DFT results

Within PET-OMAD-S+D3(BJ) (machine-learned potential), monoclinic Cd2Y2RbKAs4 in Cm, monoclinic is found to have a volume of 25 Å³/atom.
Within DFT (PBEsol), monoclinic Ti2ZrHfGe4Si4 in C2, monoclinic (ε_[100] = +2.4%, uniaxial) is found to have a volume of 16 Å³/atom.
hexagonal close-packed titanium was studied in DFT (PBE), where its volume equals 17 Å³/atom. Measurements on it find a volume of 17.66 Å³/atom (diffraction).
tetragonal GeBiGaTe4 in I-4m2, tetragonal was studied in PET-OMAD-S (machine-learned potential), where its volume equals 29 Å³/atom.
Within revPBE, tetragonal cupric oxide in P4_2/mmc, tetragonal (biaxially strained by +0.5% in the (001) plane) is found to have a volume of 12 Å³/atom. In experiments on unstrained CuO (C2/c), the volume is 10.13 Å³/atom (diffraction).
Within r2SCAN meta-GGA, tetragonal SnZr3Ba4O12 in P4/mmm, tetragonal (biaxially strained by +1% in the (001) plane) is found to have a volume of 15 Å³/atom.
Within r2SCAN meta-GGA, bismuth-I is found to have a volume of 37 Å³/atom. Experiment gives Bi (R-3m) a volume of 35.39 Å³/atom (diffraction).
zinc-blende ZnO was studied in CHGNet 0.3.0 (machine-learned potential), where its volume equals 12 Å³/atom. When ZnO (P63mc) is measured, the volume is 11.90 Å³/atom (298 K, diffraction).
trigonal Nb2BiSbS4 in P-3m1, trigonal (biaxially strained by +1% in the (0001) plane) was studied in r2SCAN meta-GGA, where its volume equals 22 Å³/atom.
Within DFT-LDA, Hg2ZnTe3 in Imm2 is found to have a volume of 32 Å³/atom.
Within DFT (PBEsol), Pb3ZnTe4 in R-3m is found to have a volume of 30 Å³/atom.
Within DFT (PBEsol), GeSi3O8 in C2/m is found to have a volume of 8 Å³/atom.
Within BLYP, tetragonal Co2TiZrSb2 in P-4m2, tetragonal is found to have a volume of 19 Å³/atom.
trigonal MoWNb in P3m1, trigonal (biaxially strained by -2% in the (0001) plane) was studied in PET-OMat-S (machine-learned potential), where its volume equals 16 Å³/atom.
Within Stillinger-Weber (force field), rhombohedral Zn2Cd3Se5 in R3m, rhombohedral (biaxially strained by +1.5% in the (11-20) plane) is found to have a volume of 26 Å³/atom.
L12 Ir3Ta was studied in r2SCAN meta-GGA, where its volume equals 15 Å³/atom. Experimentally, Ir3Ta (Pm-3m) has a volume of 14.67 Å³/atom (diffraction).
tetragonal Cu2Ag2PF in P4mm, tetragonal (under 15 GPa) was studied in DFT-LDA, where its volume equals 12 Å³/atom.
orthorhombic VZr2HfS8 in Amm2, orthorhombic was studied in DFT (PBEsol), where its volume equals 23 Å³/atom.
Within PET-MAD-S 1.6 (machine-learned potential), tetragonal Hg4MgS5 in I-4, tetragonal is found to have a volume of 25 Å³/atom.
Within r2SCAN+rVV10, trigonal PtZrS2Se2 in P-3m1, trigonal is found to have a volume of 22 Å³/atom.
Within r2SCAN+rVV10, cubic SbZn3 in Pm-3m, cubic is found to have a volume of 18 Å³/atom.
Within DFT (PBEsol), orthorhombic Co2MoTiSi2 in Pmn2_1, orthorhombic is found to have a volume of 12 Å³/atom.
Within MACE-MPA-0 (machine-learned potential), cubic AlCu in Pm-3m, cubic is found to have a volume of 13 Å³/atom. As measured, AlCu (C2/m) has a volume of 14.03 Å³/atom (diffraction).
TiWSi4 in F222 was studied in PET-OMat-S (machine-learned potential), where its volume equals 14 Å³/atom.